Simulation summary

At the hybrid DFT (HSE06) level, MgYAgCu [F-43m] shows a density of states within about 0.2 eV of the Fermi level of 0.665 states/eV per atom and a mean Fermi velocity of 5.718 10⁵ m/s.

At the DFT-PBEsol level, ordered Hg0.75Zn0.25Se [R3m] shows a volume of 27.2 Å³ per atom.

Experiment gives LaNi2Si2 (I4/mmm) a = 4.111, c = 9.69 Å (BaAl4 type). According to DFT-PBEsol, LaNi2Si2 [I4/mmm] has a density of 6.535 g/cm³, a mean distance to the nearest neighbour of 2.487 Å, a lattice constant a of 4.072 Å, a lattice constant c of 9.577 Å and a mean distance from the La site to its 16 nearest neighbours of 3.146 Å.

In experiments on HgSe (F-43m), the volume is 28.15 Å³/atom (diffraction). At the PBEsol+D3 level, zinc-blende mercury selenide shows a volume of 28.0 Å³ per atom.

At the DFT (r2SCAN) level, Zr3Pt2RuZn3 [P-62m] shows a density of 10.38 g/cm³, a mean distance to the nearest neighbour of 2.673 Å, a lattice constant a of 7.243 Å, a lattice constant c of 3.385 Å and a mean distance from the Ru site to its 9 nearest neighbours of 2.664 Å.

At the r²SCAN+SOC level, Nb4AlSnC2 [P-6m2] shows a density of states within about 0.2 eV of the Fermi level of 0.428 states/eV per atom.

At the HISS level, SrPtZn2 [R-3m] shows a density of states within about 0.2 eV of the Fermi level of 0.423 states/eV per atom and a mean Fermi velocity of 6.940 10⁵ m/s.

At the DFT-PBEsol level, TiTaGaC [P-3m1] (ε_biax = -3% in the (0001) plane) shows a calculated band gap of 0.00 eV.

According to PET-OMAD-S (machine-learned potential), ordered ZnS0.8Te0.2 [P3m1] (uniaxial [1-100] strain of -3%, laterally clamped) has an energy relative to the unstrained cell of 6.721 meV/atom and a uniaxial stress, positive in tension of -3.468 GPa.

According to DFT (r2SCAN), CaPdAg4 [F-43m] (-0.5% biaxial strain in the (111) plane) has a density of states within about 0.2 eV of the Fermi level of 0.258 states/eV per atom, an energy relative to the unstrained cell of 0.433 meV/atom and a mean in-plane stress, positive in tension of -0.736 GPa.

According to DFT (r2SCAN), La2Pd2O3N [Fmmm] (fixed La2Ni2O3N cell) has a lowest optical phonon at the zone centre (negative if imaginary) of -316.9 cm⁻¹.

At the rVV10 level, sulphur trioxide [P21/c] (remark: without LO-TO splitting) shows a highest zone-center phonon of 1429 cm⁻¹.

At the DFT (LDA) level, Y3Ge2 [R-3m] shows a formation energy of -0.56 eV per atom.

At the hybrid DFT (HSE06) level, Y2Rh3Ge [R-3m] shows a formation energy of -1.08 eV per atom.

According to DFT-PBEsol, ordered Hf1.5Ti0.5Sn [Fmm2] has a bulk modulus of 119 GPa.

According to DFT-PBEsol, Ca2GaSn [P4/mmm] has an elastic Debye temperature of 233.9 K.